DFT results

We ran DFT (r2SCAN) on H₂O₆TeZr in R3̄ (pressurized to 4 GPa) (remark: doubtful) and found that its hole effective mass (harmonic mean over directions) is 1.104 mₑ.
We ran DFT-PBE on MgZn4S5 in R3m and found that its calculated smallest direct gap is 2.139 eV.
We ran DFT (r2SCAN) on C₅Nb₃W₃ in Cm and found that its shortest Nb–X distance (X in the first shell) is 2.089 Å and its longest Nb bond length in the first coordination shell is 2.277 Å.
We ran MEAM (force field) on CoFe in R-3m (+1.5% uniaxial strain along [0001]) and found that its strain energy is 9.709 meV atom⁻¹ and its stress along the uniaxial loading direction (positive for tension) is 11.53 GPa.
When Ge₂SiSn in Fmm2 (biaxial ε_∥ = +3%, (001) plane) is calculated with DFT-PBEsol, the density of states within about 0.2 eV of the Fermi energy is 0.097 states/eV per atom, the strain energy is 13.69 meV atom⁻¹ and the direction-averaged in-plane stress σ_ip (positive for tension) is 2.670 GPa.
We ran DFT-PBEsol on Hf3TiSe8 in Cmmm (remark: doubtful) and found that its density of states within about 0.4 eV of the Fermi energy is 0.499 states/eV per atom.
When GeSb₂Se₄ in I4̄m2 is calculated with LAK, the V/N is 27.7 Å³ per atom.
We ran vdW-DF-cx on Al₂NP in R3m (+2.4% (0001) biaxial strain, out-of-plane dimension fixed) and found that its strain energy is 12.97 meV atom⁻¹ and its direction-averaged in-plane stress σ_ip (positive for tension) is 5.429 GPa.
When wurtzite ZnO in P63mc is calculated with vdW-DF-cx, the G_H is 35.13 GPa, the modulus of elasticity (Hill average) is 97.63 GPa, the relative energy vs. the sphalerite-type polymorph is -15.07 meV atom⁻¹, the shear sound speed (polycrystalline) is 2.505 km/s and the Debye temperature from elastic constants is 367.5 K. When it is measured, the shear modulus is 45 GPa (hexagonal, polycrystal, 293 K), the Young's modulus is 124 GPa (wurtzite, Voigt average from measured single-crystal stiffnesses), the transverse speed of sound is 2835 m/s (ceramic, microwave sintered, extrapolated to zero porosity, ultrasonic velocity) and the Debye temperature is 440 K (calorimetric, adiabatic calorimetry below 20 K).
When AlAs₆Ga₅ in Cm is calculated with GFN1-xTB (tight binding), the Debye temperature from elastic constants is 283.6 K.
When CaHf₂O₆Sr in P4/mmm is calculated with LAK, the calculated smallest direct gap is 4.879 eV.
We ran MACE-MPA-0 (machine-learned potential) on CuGaOSe in P3m1 and found that its V/N is 17.1 Å³ per atom.